| compound | space group | case | observed | functional | remark | calculated E_gap [eV] |
|---|---|---|---|---|---|---|
| GaSb (1 1 0) surface | - | 6.6 Å slab | bulk GaSb (zinc blende, F-43m): band gap = 0.81 eV (0 K, temperature-dependent photoluminescence) | DFT (LDA) | doubtful: the gap is so narrow that the bands may be crossed or inverted | 0.0 |
| rhombohedral ordered Sn₀.₂₅Si₀.₂₅Ge₀.₅ | R3m, #160 | - | - | optB86b-vdW | - | 0.0 |
| rhombohedral ordered Ga₀.₅Al₀.₅N | R-3m, #166 | - | - | HSE06@PBE | - | 3.6 |
| monoclinic ordered WS₁.₅Se₀.₅ | Pm, #6 | freestanding sheet, number of layers: 1 | - | r2SCAN+rVV10 | - | 2.0 |
| BGa2Al3Sb6 | Cm | - | - | HSE06@PBE | - | 1.3 |
| rhombohedral ordered Sn₀.₅Ge₀.₅ (11-20) surface | R-3m, #166 | 8.8-Å-thick slab passivated with hydrogen | - | DFT (r2SCAN) | - | 0.5 |
| tetragonal GeSc₂Te₄ | I-4m2, #119 | - | - | PBE0 | - | 1.4 |
| orthorhombic MgSn₅O₆ | Pmm2, #25 | - | - | HSE06@PBE | - | 0.5 |
| rhombohedral ordered K₀.₅Na₀.₅I (11-20) surface | R-3m, #166 | 9.4 Å slab | - | PW91 | - | 3.7 |
| trigonal PdAuCuSn₂ (11-20) surface | P3m1, #156 | 8.9 Å slab | - | DFT (PBEsol) | - | 0.0 |
| tetragonal Bi₂O₂Se | I4/mmm, #139 | - | - | PBEsol+D3 | - | 0.4 |
| trigonal Sc₃CuRu₂ | P-3m1, #164 | - | - | DFT (PBE) | - | 0.0 |